Simulation summary

DFT-PBEsol run on orthorhombic Al3BAs3Sb (Amm2, No. 38), [001] axis strained uniaxially by -1% finished: atomic volume = 21.7 Å³ per atom
GW (G0W0@r²SCAN) run on Pb4Cd2TeSSe4 (C2), +1.6% biaxial strain in the (100) plane, other dimensions held finished: computed VBM–CBM gap = 0.94 eV
BEEF-vdW run on Sc6Co3AsP2 (C2), at 10 GPa finished: mean density of states in a window of roughly ±0.4 eV centred on EF = 0.668 states/eV per atom
hybrid DFT (HSE06) run on tetragonal C5H12Se4 (I-4, No. 82) finished: computed VBM–CBM gap = 4.67 eV
r²SCAN+D3(BJ) run on C3H6N2S (P21/c), at 2 GPa finished: lattice parameter a = 5.627 angstrom, length of lattice vector b = 14.07 angstrom, cell length c = 10.68 angstrom, crystallographic density Dx = 1.702 g/cm^3, nearest-neighbor distance averaged over all atoms = 1.162 angstrom, shortest C–neighbor distance in the first coordination shell = 1.087 angstrom [observed: C3H6N2S (P21/c): a = 5.898 Å (single crystal, 120 K, single-crystal X-ray diffraction, on the paper's own axes)]
r²SCAN+SOC run on trigonal Cu7Ag2 (P-31m, No. 162), +4.5% [0001]/[1-100] shear strain finished: mean density of states in a window of roughly ±0.2 eV centred on EF = 0.258 states/eV per atom
DFT-PBEsol run on InGaSe2 (P42/m) finished: electron effective mass m* = 0.28 m₀
hybrid DFT (HSE06) run on Ca2SiTe4 (P2/m) finished: mean density of states in a window of roughly ±0.4 eV centred on EF = 0.291 states/eV per atom
DFT-PBEsol run on La4SnSbTe2 (P2/m) finished: lowest optical phonon frequency at Γ (imaginary shown as negative) = 56.43 cm^-1
PBEsol+DMFT run on IrRh2Co2Pt3 (Fmmm), on the lattice of IrRh2Co2Ni3 finished: largest paramagnetic-state d-shell local moment at long times = 0.680 μB, largest instantaneous d-electron local moment = 1.589 μB, m*/m_band = 1.519
DFT-PBEsol run on tetragonal AgPS2 (P4mm, No. 99) finished: lowest optical phonon frequency at Γ (imaginary shown as negative) = -224.7 cm^-1
SevenNet-0 (machine-learned potential) run on monoclinic AlNi7 (P2/m, No. 10) finished: formation energy = -0.18 eV per atom
MS-B86bl run on hexagonal Hf3Co2Li3 (P-62m, No. 189), keeping the Hf3Co2Cu3 lattice finished: mean density of states in a window of roughly ±0.2 eV centred on EF = 0.711 states/eV per atom
TASK run on cubic CaSiO3 perovskite (Pm-3m, No. 221), [001] axis strained uniaxially by -3% (remark: doubtful) finished: orientationally averaged effective hole mass (harmonic average) = 0.907 m₀
HSE06+BSE run on 2H-WTe2 finished: median optical transition energy E_med = 3.339 eV
DFT (LDA) run on triclinic C4H4TlI3N2 (P-1, No. 2), [010] axis strained uniaxially by +1.5% (remark: doubtful) finished: orientationally averaged effective hole mass (harmonic average) = 2.982 m₀
PET-OMat-S (machine-learned potential) run on CaC2 (P42/mnm) finished: atomic volume = 17.4 Å³ per atom [observed: CaC2 (P-1): volume 16.32 Å³/atom (diffraction)]
LAK run on tetragonal TaZrTi2O8 (P422, No. 89) finished: formation energy = -3.33 eV per atom
PET-OMat-S (machine-learned potential) run on orthorhombic VRe (Imma, No. 74) finished: atomic volume = 14.1 Å³ per atom
DFT-PBEsol run on trigonal Li7Pt2 (P-31m, No. 162) finished: bulk modulus B0 = 39 GPa
DFT (r2SCAN) run on Co2AgPd (P21/m), on the lattice of Co2NiPd finished: mean density of states in a window of roughly ±0.2 eV centred on EF = 0.644 states/eV per atom, DOS spin polarization near EF = -62.65 %, largest single-site spin moment (m_max) = 1.975 μB
DFT (r2SCAN) run on orthorhombic Li3CoC4 (Immm, No. 71) (remark: doubtful: two programs disagree under PBEsol) finished: lattice parameter a = 3.441 angstrom
r²SCAN+D3(BJ) run on monoclinic TiPt2Se6 (C2/m, No. 12) finished: lattice parameter a = 13.22 angstrom, length of lattice vector b = 3.657 angstrom, cell length c = 8.610 angstrom, crystallographic density Dx = 7.564 g/cm^3, nearest-neighbor distance averaged over all atoms = 2.521 angstrom, interaxial angle β in the conventional cell = 105.8 degrees
rMS-RPBEl run on Ag2Al3 (P-3m1) finished: atomic volume = 17.8 Å³ per atom